In3Se4 (No. 166), Mo on the In site (MoIn) (6-fold site), 1/12 substitution by r²SCAN+rVV10 -> lattice constant a 4.001 Å, lattice constant c 38.10 Å, mean distance from the doped site to its 6 nearest neighbours 2.651 Å, change in volume per atom -0.121 %
RbMnVBr6 (No. 149) by r2SCAN -> lattice constant a 6.761 Å, lattice constant c 7.745 Å, density 3.633 g/cm³, mean distance to the nearest neighbour 2.668 Å, shortest distance between two atoms 2.558 Å
Nb4AlGeC2 (No. 187) by r2SCAN -> lattice constant a 3.174 Å, lattice constant c 13.25 Å, density 7.112 g/cm³, mean distance to the nearest neighbour 2.343 Å, shortest distance between two atoms 2.190 Å
Pd2Ga2Cd (No. 164) by r2SCAN -> lattice constant a 4.467 Å, lattice constant c 5.089 Å, density 8.775 g/cm³, mean distance to the nearest neighbour 2.527 Å, mean distance from Cd to its 6 nearest neighbours 2.723 Å
CaPtH4, (001) thin film, thickness ≈ 10 Å, indices referred to the ordered cell by PBEsol -> lattice constant a 3.851 Å, lattice constant b 4.752 Å, height between the outermost atoms 9.230 Å
CaNiIn2, (001) thin film, approximately 8 Å thick by PBEsol -> lattice constant a 4.275 Å, lattice constant b 10.34 Å, mean distance to the nearest neighbour 2.660 Å, height between the outermost atoms 6.547 Å
AuAl (Pnma), Zn substituting for Al, 25% Zn by r2SCAN -> lattice constant a 6.114 Å, lattice constant b 3.505 Å, lattice constant c 6.375 Å, mean distance from the doped site to its 8 nearest neighbours 2.723 Å, change in volume per atom -0.973 %
4Hb-TaSe2 (No. 194) by r²SCAN+D3(BJ) -> lattice constant a 3.467 Å, lattice constant c 25.22 Å; vs expt.: a = 3.46, c = 25.188 Å (4Hb)
NiAs-type SnCu, Pd on the Sn site (PdSn), 12.5% Pd-doped by r2SCAN -> lattice constant a 4.104 Å, lattice constant c 4.990 Å, mean distance from the doped site to its 6 nearest neighbours 2.662 Å, change in volume per atom -2.629 %
Sr2CuCrO3S (No. 129), Ni on the Cu site (NiCu), 12.5% Ni-doped by r2SCAN -> lattice constant a 3.896 Å, lattice constant c 15.41 Å, mean distance from the doped site to its 4 nearest neighbours 2.365 Å, change in volume per atom -0.123 %
rock-salt KCl (Fm-3m), O substituting for Cl, 12.5% O by r2SCAN -> lattice constant a 6.211 Å, mean distance from the doped site to its 6 nearest neighbours 2.990 Å, change in volume per atom -3.744 %
chalcopyrite CdSnAs2 (I-42d) by r2SCAN -> lattice constant a 6.147 Å, lattice constant c 12.03 Å; vs expt.: a = 6.09, c = 11.94 Å